First-principles data

[DFT (PBEsol)] HfTi (space group Pmm2): cell volume per atom = 19.1 Å^3/atom
[DFT-LDA] ZnIn5 (space group R32): N(E) within ~0.2 eV of EF = 0.456 states/eV per atom
[DFT (PBE)] AlWN (space group P4/nmm): E_f = -0.07 eV/atom
[HSE06 hybrid DFT] rutile TiO2 (space group P42/mnm): calculated minimum direct band gap = 3.383 eV [lab value: smallest direct gap = 3.2 eV (rutile)]
[DFT (PBE)] NiAs-type MoN (space group P63/mmc): E_f = -0.46 eV/atom [lab value: MoN (phase not stated): formation enthalpy = -70 kJ/mol]
[PBE+D3] AuCl, 2D sheet, strained -0.5% along both in-plane axes: E_strain = 0.290 meV per atom, average in-plane stress (tensile positive) = -0.088 N/m
[PET-MAD-S 1.6 (machine-learned potential)] BeLiSb (space group P63mc): cell volume per atom = 16.9 Å^3/atom [lab value: volume = 16.78 Å³/atom (diffraction)]
[r2SCAN meta-GGA] CuNa3Br4 (space group P-43m): lowest zone-center optical phonon frequency (negative if imaginary) = 34.18 cm^-1, orientationally averaged electronic relative permittivity εr,∞ = 2.690